Computed values

| compound | space group | functional | result | observed |
|---|---|---|---|---|
| K2CrO4 | Pnma | r2SCANh | E_form -2.1 eV per atom | formation enthalpy -1383 kJ/mol (orthorhombic, 298 K) |
| HgF | I4/mmm | vdW-DF2 | cell length a 3.878 Å; c-axis length 11.165 Å | a = 3.66, c = 10.9 Å (calomel type (D3_1)) |
| β-GaS | P63/mmc | vdW-DF3-opt2 | volume 22 A^3/atom | volume 21.57 Å³/atom (diffraction) |
| Nb2CAs MAX phase | P63/mmc, #194 | PBEsol | longitudinal velocity of sound 6.99 km/s; S-wave velocity V_S 3.99 km/s; Debye temperature θ_D 543 K | Debye temperature 520 K (211 MAX phase, calorimetric) |